First-principles data

Within DFT-PBEsol, chalcopyrite MgN₂Si (+2.4% biaxial strain in the (001) plane) (remark: doubtful) is found to have a directionally averaged hole effective mass (harmonic mean) of 2.168 m_e.
Within DFT-PBEsol, orthorhombic Ga₄HfZr₂ (Immm) is found to have a DOS within ~0.2 eV of EF of 0.434 states/eV per atom.
rhombohedral BiCs₃CuRb₂Sb (R3m) was studied in DFT-r2SCAN (remark: doubtful), where its directionally averaged hole effective mass (harmonic mean) equals 1.165 m_e.
monoclinic Bi₂O₇Si₂ (C2/m) (+0.5% biaxial strain in the (001) plane) was studied in GW (G₀W₀@HSE06), where its computed energy band gap equals 4.13 eV.
Within DFT-PBEsol, tetragonal HfMn₂P₂ (I4/mmm) is found to have a DOS within ~0.2 eV of EF of 0.714 states/eV per atom, an arithmetic mean of the Voigt and Reuss shear moduli of 107.3 GPa, a Young's modulus (Voigt–Reuss–Hill average) of 277.4 GPa, a C11 of 370.4 GPa, a C12 of 131.6 GPa and a C13 of 161.2 GPa.
Within DFT-HSE06, Hf6SnBi2 (P-62m) is found to have a volume per atom of 22.8 Å³ per atom.
Within r2SCAN-L, trigonal Hf₂S₂Se₈Sn₃ (P3m1) (remark: doubtful: it includes the strain energy of another functional's geometry) is found to have an enthalpy of formation of -0.87 eV atom⁻¹.
hexagonal AlCrPt (P6₃/mmc) was studied in DFT-r2SCAN (remark: not the ground state), where its volume per atom equals 14.8 Å³ per atom.
tetragonal F₆PbW (I4/m) was studied in DFT-PBEsol, where its volume per atom equals 20.6 Å³ per atom.
Within DFT-HSE06, tetragonal Mn₂Sn₂Tm (I4/mmm) (remark: doubtful: it relaxed to a cell whose proportions differ from the given one's by over 8%) is found to have a lowest optical phonon frequency at Γ (imaginary shown as negative) of 62.39 1/cm.
Experiment gives Cu2FeS4Sn (P-42m) a volume of 19.84 Å³/atom (diffraction). orthorhombic Cu₂FeS₄Sn (Fmm2) was studied in DFT-PBEsol, where its volume per atom equals 19.0 Å³ per atom.
monoclinic Mg₃Mn₃Se₂Te₄ (Cm) was studied in SevenNet-l3i5 (machine-learned potential), where its arithmetic mean of the Voigt and Reuss shear moduli equals 12.04 GPa, its Young's modulus (Voigt–Reuss–Hill average) equals 32.66 GPa, its polycrystalline Poisson's ratio ν (Hill average) equals 0.356, its isotropic aggregate VP equals 3.635 km s⁻¹, its S-wave velocity of the polycrystalline material equals 1.719 km s⁻¹ and its elastic-constant Debye temperature TD equals 183.8 K.